First-principles data

PBE+U predicts that BaNiF4 (Cmc21) has a net spin moment of 0.00 μB/atom.
SevenNet-0 (machine-learned potential) predicts that L10 NiCo (P4/mmm) (pressurized to 15 GPa) has a volume of 10.0 Å^3/atom.
SevenNet-l3i5 (machine-learned potential) gives Ga2InN3 (P6_3mc) a C44 of 61.25 GPa, a ν_VRH of 0.294, an empirically predicted hardness HV of 10.84 GPa, a vL (polycrystal) of 6.281 km/s, a speed of sound (shear waves, polycrystal) of 3.393 km/s and an elastic Debye temperature θD of 477.7 K.
PET-OMat-S (machine-learned potential) predicts that FeAuNi2 (Pmma) has a Voigt–Reuss–Hill shear modulus of 55.45 GPa, a Young's modulus E in the Hill approximation of 149.0 GPa, a ν_VRH of 0.343, a vL (polycrystal) of 4.432 km/s, a speed of sound (shear waves, polycrystal) of 2.164 km/s and an elastic Debye temperature θD of 308.0 K.
DFT-PBE gives C7Si5 (P3m1) a density of 3.065 g cm⁻³, a mean nearest-neighbor separation of 1.765 Å, a lattice parameter a of 2.861 Å, a unit-cell edge length c of 17.16 Å and a mean distance d_avg of the 4 nearest atoms from the C site of 1.747 Å.
r2SCAN+D3(BJ) gives tin tetrachloride (P2/c) (under biaxial strain of +2.4% in the (001) plane, other dimensions fixed) an electron effective mass m* of 0.90 mₑ.
DFT-PBE gives PbMg (P4/mmm) ((001) in-plane biaxial strain of +1.2%) a volume of 26.8 Å^3/atom.
MACE-MPA-0 (machine-learned potential) predicts that barium cuprate (Cmmm) has a volume of 16.0 Å^3/atom.
In experiments on unstrained BN (hexagonal, P63/mmc), the band gap is 6.0 eV. GW (G₀W₀@PBE) gives h-boron nitride (-1% uniaxial deformation along [1-100]) a calculated Eg of 5.12 eV.
HSE06@PBE gives ordered Ge0.5Si0.5O2 (C2/m) (pressurized to 1.5 GPa) a calculated Eg of 5.03 eV.
HSE06@PBE predicts that W4S3Se5 (P3m1) (+1% biaxial strain in the (0001) plane) has a calculated Eg of 1.14 eV.
DFT (LDA) predicts that Pb2GeSe3 (P-3m1) ([0001], [1-100] shear strain component = +2.4%) has a calculated Eg of 0.00 eV.
DFT-PBEsol gives Al3TaLaSr3O12 (Amm2) (+1.6% uniaxial deformation along [100], cell otherwise fixed) a mean nearest-neighbor separation of 2.049 Å, a smallest first-neighbour distance of oxygen of 1.881 Å and a maximum first-shell bond length around oxygen of 1.972 Å.
DFT-PBEsol predicts that MgCrO2 (P4/mmm) (remark: not the ground state) has a net spin moment of 0.52 μB/atom.
PET-MAD-S 1.6+D3(BJ) (machine-learned potential) gives CuLiBr2 (P-4m2) a volume of 22.3 Å^3/atom.
DFT (LDA) gives Ti3GeO8 (Pm) (-2% uniaxial deformation along [010]) a calculated Eg (direct) of 3.141 eV.
In experiments on SnNiCu2 (Fm-3m), the volume is 13.26 Å³/atom (diffraction). DFT-PBE gives SnNiCu2 (F-43m) a volume of 14.0 Å^3/atom.
In the lab, ZnO (F-43m) shows a band gap of 3.27 eV (zinc blende). HSE06@PBE gives B3 zinc oxide a calculated Eg of 2.40 eV.
r2SCAN+rVV10 gives Co3Ti3SiGe2 (P-62c) a net spin moment of 0.18 μB/atom.
PBE0@PBE predicts that Ta2LuYO8 (C2) has a calculated Eg (direct) of 6.870 eV.
DFT-PBEsol gives GePb3C3Sn (Pmm2) (-1.5% uniaxial deformation along [100]) a volume of 20.4 Å^3/atom.
DFT-PBEsol gives ordered Hf0.6Zr0.4N (C2/m) (-1.6% uniaxial deformation along [001]) a D(EF) of 0.301 states/eV per atom.
optB88-vdW predicts that B1 tantalum carbide (remark: without LO-TO splitting) has a highest-frequency Γ mode without LO–TO splitting of 540 1/cm.
DFT-PBEsol predicts that Ga6PAs2Sb3 (P3m1) has an E_form of -0.18 eV atom⁻¹.